DFT results

## HfZrTiTeS5 (P1, #1)
LDA results
volume per atom: 21 Å³ per atom

## ZrNi2Sn (P63/mmc, #194)
SCAN results
volume per atom: 16 Å³ per atom
observed: ZrNi2Sn (Fm-3m): volume = 15.45 Å³/atom (diffraction)

## Ta2Ru3 (Fmmm, #69)
LDA results
volume per atom: 15 Å³ per atom

## Ge3Sn (P-4m2, #115)
PET-OMAD-S (machine-learned potential) results
volume per atom: 26 Å³ per atom

## YHBrI (P63mc, #186), at 3 GPa
MACE-MPA-0+D3(BJ) (machine-learned potential) results
volume per atom: 22 Å³ per atom

## Mg2Co3Ga (R-3m, #166), biaxially strained by -2% in the (0001) plane
PBEsol results
volume per atom: 13 Å³ per atom

## Ba2V2Se2OF2 (I4/mmm, #139)
PBEsol results
remark: not the ground state; doubtful: it relaxed to a cell whose proportions differ from the given one's by over 8%
volume per atom: 18 Å³ per atom

## half-Heusler TiIrAs
mBEEF results
volume per atom: 17 Å³ per atom